Compound & Space group & Theory & Bulk modulus B [GPa] & experiment \\
\hline
In$_2$CrS$_4$ & Imma, #74 & DFT (r2SCAN) & 73 & - \\
CaMnSe2 & P3m1 & DFT (r2SCAN) & 46 & - \\
HgPtTeO$_6$ & P$\bar{3}$1c, #163 & r2SCAN+rVV10 & 133 & - \\
Zn$_2$SnSiAs$_4$ & I$\bar{4}$, #82 & DFT (r2SCAN) & 69 & - \\
V$_2$FeSi & Ama2, #40 & DFT (r2SCAN) & 176 & - \\
SrN2 & I4/mmm & DFT (r2SCAN) & 75 & bulk modulus 78 GPa (298 K, synchrotron powder XRD in a diamond-anvil cell) \\
Be$_3$(PO$_4$)$_2$·2H$_2$O & C2/c, #15 & r2SCAN+rVV10 & 55 & - \\
CaNi$_2$Ge$_2$ & I4/mmm, #139 & DFT (PBEsol) & 100 & - \\